Computed values

Calculations on lithium replacing sodium (LiNa) in sodium tetrahydridogallate [Cmcm] (1 in 6) with HSE06@PBE yield a computed largest eigenvalue gap in the neighborhood of the Fermi level of 5.726 eV and a computed HOMO-LUMO energy gap ΔE$_{HL}$ of 5.726 eV. Calculations on a neutral As vacancy (next to 2 Ga and 2 In) in In2GaAs3 [I-4m2] (30-atom cell, from the pure elements) with DFT (PBEsol) (remark: doubtful: it includes the strain energy of another functional's geometry) yield a defect formation enthalpy ΔH$_f$ of 2.31 eV. Calculations on a neutral O vacancy (site 4 of 6) in MgZn2O3 [P3m1] (36-atom cell, from the pure elements) with SevenNet-l3i5 (machine-learned potential) yield a defect formation enthalpy ΔH$_f$ of 4.01 eV. Calculations on Sn2PtSe6 [R-3] with PBE+D3(BJ) yield a V/N of 23.7 Å^3/atom. In experiments on bulk LaScO3 (Pnma), the band gap is 6.0 eV (onset of optical conductivity). Calculations on the (001) surface of orthorhombic LaScO3 [Pnma] (11.3 Å film) with DFT (PBEsol) yield a computed min. direct gap of 3.643 eV. With DFT (PBE), we obtain for the (110) surface of HfZr2CN2 [I4mm] (6.9 Å film) a WF of 2.70 eV. With MS2, we obtain for nickel replacing gallium (NiGa) (site 3 of 3) in InGa$_5$N$_6$ [R3] (1 in 10) (remark: doubtful: it includes the strain energy of another functional's geometry) an energy of substitution of 2.65 eV. Calculations on a (100)-oriented ScTaAl$_2$ surface [Pmn2$_1$] (5.7 Å film) with DFT (PBE) yield a N(E) within ~0.2 eV of E$_F$ of 0.894 states/eV per atom.